Computed values

monoclinic C3MoTa2 (No. 12), +0.75% uniaxial strain along [001]; GGA-PBEsol; theoretical band gap 0.00 eV
HfNi2Si2 (I4/mmm), +2.4% biaxial strain in the (001) plane; rSCAN; theoretical band gap 0.00 eV
Li2Ca2Mg2O5 (P-3m1), on the lattice of Li2Sr2Mg2O5; HSE06@PBE; theoretical band gap 5.19 eV
rosiaite-type O6Sb2Sr, +1.5% biaxial strain in the (0001) plane; GLLB-SC; theoretical band gap 5.06 eV; vs measured: unstrained O6Sb2Sr (P-31m): band gap 5.0 eV (powder, optical)
trigonal Ga6In2S3Se5 (No. 156), +1.6% uniaxial strain along [11-20], other dimensions held; HSE06@PBE; theoretical band gap 1.32 eV
GeO2 (C2221); GGA-PBEsol; theoretical band gap 3.44 eV; vs measured: GeO2 (rutile, P42/mnm): band gap 4.68 eV (10 K, optical absorption)
orthorhombic ordered Ta1.5Nb0.5O5 (No. 38), at 4.5 GPa; r2SCAN meta-GGA; theoretical band gap 3.48 eV
B1 BrNa; GGA-PBE; theoretical band gap 4.22 eV; vs measured: band gap 7.1 eV
hexagonal Ge2Ta (No. 180), +1% uniaxial strain along [0001]; r2SCAN meta-GGA; theoretical band gap 0.00 eV; vs measured: unstrained Ge2Ta (C40, P6222): band gap 0 eV (a metal, no gap)
rhombohedral AgBiO2 (No. 166); revTPSS; theoretical band gap 0.88 eV
Ba2HfZrO6 (P4/mmm); GGA-PBE; theoretical band gap 3.33 eV
rutile-type O2Ta, at 6 GPa; HSE06 hybrid DFT; theoretical band gap 0.00 eV; vs measured: O2Ta (P42/mnm): band gap 0.3 eV (film, spectroscopic ellipsometry)
trigonal ordered PtSe1.5Te0.5 (No. 156), -0.8% biaxial strain in the (0001) plane; DFT-LDA; theoretical band gap 0.00 eV
CaCl2-type Br2Ca (No. 58); GW (G₀W₀@PBE); theoretical band gap 6.86 eV
monoclinic BiS3Sb (No. 5); HSE06 hybrid DFT; theoretical band gap 1.96 eV
Al3NPAs (P3m1); RPBE; theoretical band gap 0.00 eV
orthorhombic HfO4Sn (No. 18); TPSS; theoretical band gap 3.27 eV
trigonal C4Nb3Ti3 (No. 164), at 10 GPa; vdW-DF; theoretical band gap 0.00 eV
Pt2Co2SiGe3 (Pm); DFT-LDA; theoretical band gap 0.00 eV
SnGeSSe3 (P3m1); LDA (VWN); theoretical band gap 0.00 eV
monoclinic HgMg2S2Se (No. 8); DFT-LDA; theoretical band gap 1.50 eV
trigonal LuO3Sc (No. 156), +0.8% biaxial strain in the (0001) plane; HSE06 hybrid DFT; theoretical band gap 5.42 eV
cubic SrTiO3 (Pm-3m); GW (G₀W₀@PBE); theoretical band gap 3.37 eV; vs measured: band gap 3.3 eV (perovskite)
orthorhombic NiSnTi2 (No. 40); GGA-PBEsol; theoretical band gap 0.00 eV
orthorhombic Ag2CuSn (No. 31), -1.5% biaxial strain in the (001) plane, other dimensions held; GGA-PBEsol; theoretical band gap 0.00 eV
monoclinic CHf2N2Zr (No. 12), C2/m order; RPBE; theoretical band gap 0.00 eV
rhombohedral MgSSeZn (No. 160); GGA-PBE; theoretical band gap 2.00 eV
trigonal CGe (No. 156), -1.5% biaxial strain in the (0001) plane; GGA-PBEsol; theoretical band gap 1.72 eV
c-BP; HSE06@PBE; theoretical band gap 1.99 eV; vs measured: band gap 2.0 eV (zinc blende)
tetragonal Ca2O6ScV (No. 87), +2% biaxial strain in the (001) plane, other dimensions held; HSE06 hybrid DFT; theoretical band gap 2.80 eV
monoclinic Al4As7In4Sb (No. 6); GGA-PBE; theoretical band gap 0.27 eV
TiO2 (P3121), +1% uniaxial strain along [0001], other dimensions held; DFT-LDA; theoretical band gap 3.18 eV; vs measured: unstrained TiO2 (phase not stated): band gap 3.2 eV (bulk)